Task: estimate the GGA-PBE result for ZnCu₆ in R3̄m.
Answer: computed VBM–CBM gap 0.0 eV

Task: estimate the GGA-PBE result for Al₂PSb in P4̄m2.
Answer: min. optical phonon freq. at Γ (imag. as negative) 98.39 cm-1

Measurements on Cr2Ba3O8 (R-3m) find a volume of 15.74 Å³/atom (diffraction).
Q: What does GGA-PBE give for Cr₂Ba₃O₈ in R3̄m?
A: The mean atomic volume is 16 Å³/atom.

Q: What does GGA-PBE give for Sn2STe in P4/mmm (at 2 GPa)?
A: The dilatation ΔV/V is -4.232 %.

Q: What does PET-OMat-S+D3(BJ) (machine-learned potential) give for Hg₅S₂Se₂Te in R3m?
A: The bulk modulus B0 is 47 GPa.

Task: estimate the PBE0 result for VMn₂BiO₇ in Cm.
Answer: magnetic moment 0.7 μB/atom

Q: What does SevenNet-l3i5 (machine-learned potential) give for NbVN2 in Pmm2?
A: The min. optical phonon freq. at Γ (imag. as negative) is -108.7 cm-1.

Task: estimate the MACE-MPA-0 (machine-learned potential) result for a free-standing 2D crystal of ReMoS₄ (+1.5% biaxial strain in its plane).
Answer: strain energy per atom 8.368 meV atom⁻¹ and average in-plane stress (tensile positive) 2.867 N/m

Measurements on Sn (white, I41/amd) find a density of 7298 kg/m³ (293 K).
Q: What does GGA-PBE give for Sn in Pmmn?
A: The density is 7.087 g/cc, the avg. NN distance rNN is 3.285 Å, the a is 4.008 Å, the unit cell dimension b is 4.074 Å, the length of lattice vector c is 3.407 Å and the shortest interatomic distance involving Sn is 3.285 Å.

Q: What does GGA-PBE give for Al₂CuNi in P4/mmm (-2% biaxial strain in the (001) plane)?
A: The a is 2.869 Å, the length of lattice vector c is 6.083 Å, the density is 5.843 g/cc, the avg. NN distance rNN is 2.514 Å, the smallest first-neighbour distance of nickel is 2.492 Å and the longest center-to-vertex distance in the Ni coordination polyhedron is 2.492 Å.

Q: What does optB88-vdW give for Hf2TiO6 in P-3m1 (on the lattice of Hf2ZrO6)?
A: The computed VBM–CBM gap is 1.7 eV.

Q: What does LDA give for GeBiSb3Se7 in P3m1?
A: The E_form is -0.3 eV per atom.

As measured, MnGeO3 (Pbca) has a volume of 12.20 Å³/atom (diffraction).
Q: What does GGA-PBEsol give for ilmenite-type MnGeO3 in R-3?
A: The mean atomic volume is 10 Å³/atom.

Q: What does GGA-PBE give for NbSeF₂ in P4/mmm (on the lattice of NbSF2)?
A: The mean density of states in a window of roughly ±0.2 eV centred on EF is 0.508 states/eV per atom and the ⟨vF⟩ is 4.824 10⁵ m/s.

In the lab, GdN (Fm-3m) shows a saturation moment per atom of 3.3 μB (0 K).
Q: What does GGA-PBE give for GdN in Fm3̄m?
A: The magnetic moment is 3.5 μB/atom.

Task: estimate the LAK result for Ta7WC6Si2 in Cm.
Answer: computed VBM–CBM gap 0.0 eV